First-principles data

ordered In0.25Ga0.75Se (space group Cm), 2D sheet, 1 layer thick
functional: r2SCAN+D3(BJ)
calculated direct gap E_g,dir: 2.368 eV

Ge2 O6 Ti1 (space group C2), (001) face, 17.3 Å thick film
functional: PBEsol
calculated direct gap E_g,dir: 4.000 eV

α-quartz silica
functional: r2SCAN
calculated direct gap E_g,dir: 6.752 eV
lab value: SiO2 (P42/mnm): optical gap 8.75 eV (single crystal, 290 K, optical absorption threshold)

Li2 Nb1 O6 Ta1 (space group R-3), (11-20) face, 5.2 Å thick film
functional: HSE06@PBE
remark: doubtful: the cells may differ in a second way, such as a distortion that only some of them made, so their differences needn't come from the stated change
calculated direct gap E_g,dir: 5.606 eV

La2GeBr2 (space group R-3m), sheet, 1 layer
functional: BLYP+D3
calculated direct gap E_g,dir: 0.527 eV

zinc-blende GaP (space group F-43m)
functional: vdW-DF-C09
calculated direct gap E_g,dir: 2.040 eV
lab value: smallest direct gap 2.78 eV (298 K, at zone centre)

SnSb2Te4 (space group R-3m)
functional: HSE06
calculated direct gap E_g,dir: 0.287 eV

2H delafossite silver cobalt oxide, (11-20) face, 7.1 Å thick film
functional: HSE06
calculated direct gap E_g,dir: 1.855 eV